Simulation summary

| compound | space group | theory | result | measured |
|---|---|---|---|---|
| ZnInGa5 | P4/mmm | r²SCAN | volume-normalized absorption cross section of a small nanosphere in water (400–700 nm) 4.2 μm²/μm³; volume-normalized absorption cross section of a small nanosphere in water (700–1350 nm) 1.1 μm²/μm³ | - |
| Cs2KSbBr6 | P21/c | r2SCAN+rVV10 | n(Cs 5p) per atom summed over filled states 6.0; centre of gravity of the occupied Cs 5p states with respect to the top of the valence band -7.11 eV; n(K 3p) per atom summed over filled states 6.0; centre of gravity of the occupied K 3p states with respect to the top of the valence band -12.47 eV; n(Sb 5s) per atom summed over filled states 2.0; centre of gravity of the occupied Sb 5s states with respect to the top of the valence band -7.28 eV | - |
| C13H20O2 | Cc | r2SCAN+rVV10 | DOS effective mass m_d* of the conduction band 9.4 m₀; effective density of states in the conduction band at 300 K 7.3e+20 cm⁻³; gap to the next-higher conduction band 0.04 eV; effective mass (holes) 8.5 m₀; density of states effective mass of holes 7.3 m₀; effective DOS N_v (T = 300 K) 4.9e+20 cm⁻³ | - |
| Cd2SbCl | I-42d | r2SCAN+rVV10 shifted to the HSE06 gap | calculated optical absorption onset relative to E_g 0.25 eV; absorption threshold for vertical transitions at α = 10 μm⁻¹ 2.44 eV; direct contribution to the absorption coefficient at 589 nm 7.2 per μm; ideal solar cell efficiency for a 0.5 μm thick absorber with direct absorption only 25.3 % | - |
| RbTlCu2Cl4 | I222 | r2SCAN + spin-orbit coupling | VB spin splitting 0.00 meV; conduction band spin-splitting energy 310 meV; conduction-band spin-splitting coefficient α 1.3 eV Å | - |
| Zr2At5Cl | Amm2 | r2SCAN+rVV10 | mean atomic volume 39.6 A^3/atom | - |
| Nb5GaSn2 | I4/mcm | r²SCAN | mean atomic volume 18.4 A^3/atom | volume = 18.13 Å³/atom (diffraction) |
| Ca3Be2TiSi2As6O20 | P-3c1 | r²SCAN | energy above the convex hull 0.0 meV atom⁻¹; cohesive energy of the solid 5.43 eV atom⁻¹; ρ 3.66 g/cm^3 | - |
| FrCeSe2 | R-3m | r2SCAN+rVV10 shifted to the HSE06 gap | absorption threshold for vertical transitions at α = 1 μm⁻¹ 3.06 eV; calculated optical absorption onset relative to E_g 0.16 eV; absorption threshold for vertical transitions at α = 10 μm⁻¹ 4.85 eV; direct contribution to the absorption coefficient at 589 nm 0.00 per μm; ideal solar cell efficiency for a 0.5 μm thick absorber with direct absorption only 2.9 % | - |
| PdPt2Sn4 | R-3m | r²SCAN | (ρλ)_max (worst transport axis) 26.0 ×10⁻¹⁶ Ω m² | - |
| Na2CaNpO4 | P2/m | r2SCAN shifted to the HSE06 gap | n_∞ 1.83; high-frequency relative permittivity 3.34; 589 nm refractive index 1.87; birefringence Δn at long wavelengths 0.134; Δn(589 nm) 0.163; V-number 28 | - |
| La2FeSi | R3m | r2SCAN+rVV10 | normalized volume derivative of the magnetic moment, (V/M)(dM/dV) 0.55; bulk modulus of elasticity 29.6 GPa | - |
| Fe2NiRuP2 | Pmc21 | r²SCAN | plasma energy 2.50 eV; root-mean-square Fermi velocity 2.60 ×10⁵ m/s; product of electrical resistivity ρ and carrier mean free path λ 22.3 ×10⁻¹⁶ Ω m²; lowest free-carrier plasma energy 2.15 eV; largest intraband plasma frequency 2.84 eV; ρλ along the most favorable axis 16.5 ×10⁻¹⁶ Ω m² | - |
| BaSrNi | P21/m | r2SCAN+rVV10 | formation enthalpy 0.05 eV atom⁻¹ | - |
| LaCo3P2 | Pmmn | r²SCAN | mean atomic volume 14.1 A^3/atom | - |
| LaRuPdGe2 | I-4m2 | r²SCAN | orbital-resolved DOS at E_F for La 5d (eV⁻¹ per La atom) 0.66; orbital-resolved DOS at E_F for La 4f (eV⁻¹ per La atom) 0.084; orbital-resolved DOS at E_F for Ru 4d (eV⁻¹ per Ru atom) 0.73; orbital-resolved DOS at E_F for Pd 4d (eV⁻¹ per Pd atom) 0.23; orbital-resolved DOS at E_F for Ge 4s (eV⁻¹ per Ge atom) 0.031; orbital-resolved DOS at E_F for Ge 4p (eV⁻¹ per Ge atom) 0.23 | - |
| PrRh2B2C | I4/mmm | r²SCAN | elastic stiffness constant C11 281 GPa; elastic stiffness constant C12 185 GPa; elastic stiffness constant C13 148 GPa; elastic stiffness constant C33 313 GPa; elastic stiffness constant C44 45.7 GPa; elastic stiffness constant C66 147 GPa | - |
| C4H6PtS6 | P21/c | r2SCAN+rVV10 | C–H nearest-neighbor distance 1.09 Å; nearest-neighbour C–C distance 1.50 Å; C–S nearest-neighbor distance 1.67 Å; nearest-neighbour S–S distance 2.05 Å; Pt–S nearest-neighbor distance 2.28 Å | - |
| Zr3Mn2In | P4/mmm | r²SCAN | magnitude of the In quadrupole coupling constant 210 MHz; max. NQR freq. (In) 34.9 MHz | - |
| K2CoI4 | P21/m | r2SCAN+U+rVV10 | Weiss constant θ -11 K | - |
| Fe3Co | P4/mmm | r²SCAN | interband ε_2 at 3 eV 17; interband ε_2 at 5 eV 5.8 | - |
| GdFeO4 | I41/amd | r2SCAN+U | Fe–O nearest-neighbor distance 1.71 Å; Gd–O nearest-neighbor distance 2.36 Å | - |
| Sc2SnSb | Cmcm | r²SCAN | formation enthalpy -0.89 eV atom⁻¹ | - |
| zinc-blende BePo | - | r²SCAN | m_e* 0.36 m₀ | - |
| FeNi2Pt | I-4m2 | r²SCAN | plasma energy 5.61 eV; root-mean-square Fermi velocity 3.77 ×10⁵ m/s; product of electrical resistivity ρ and carrier mean free path λ 9.26 ×10⁻¹⁶ Ω m²; lowest free-carrier plasma energy 5.54 eV; largest intraband plasma frequency 5.74 eV; ρλ along the most favorable axis 8.36 ×10⁻¹⁶ Ω m² | - |
| L12 LuPt3 | - | r²SCAN | formation enthalpy -1.12 eV atom⁻¹ | - |
| Ba3LaB24 | P4/mmm | r²SCAN | R at λ = 450 nm 30 %; R at λ = 550 nm 29 %; R at λ = 633 nm 25 %; R at λ = 650 nm 24 % | - |
| KNaCuF6 | P312 | r²SCAN | mean Bader charge on potassium atoms 0.93 e; mean Bader charge on sodium atoms 0.91 e; mean Bader charge on copper atoms 1.84 e; mean Bader charge on fluorine atoms -0.61 e | - |
| K3LiCu2F9 | P-3m1 | r²SCAN | energy above the convex hull 14 meV atom⁻¹; cohesive energy of the solid 3.87 eV atom⁻¹; ρ 3.76 g/cm^3 | - |
| HfZrTa2Si2 | I4mm | r²SCAN | ε_1 at 633 nm 1.7; imaginary relative permittivity (2nk) at 633 nm 22 | - |
| Mn3Fe | Cmcm | r²SCAN | volume-normalized absorption cross section of a small nanosphere in water (400–700 nm) 12 μm²/μm³; volume-normalized absorption cross section of a small nanosphere in water (700–1350 nm) 4.4 μm²/μm³ | - |
| La2Rh4PdAs3 | P-4m2 | r²SCAN | plasma energy 2.80 eV; root-mean-square Fermi velocity 3.53 ×10⁵ m/s; product of electrical resistivity ρ and carrier mean free path λ 23.7 ×10⁻¹⁶ Ω m²; lowest free-carrier plasma energy 2.13 eV; largest intraband plasma frequency 3.09 eV; ρλ along the most favorable axis 20.1 ×10⁻¹⁶ Ω m² | - |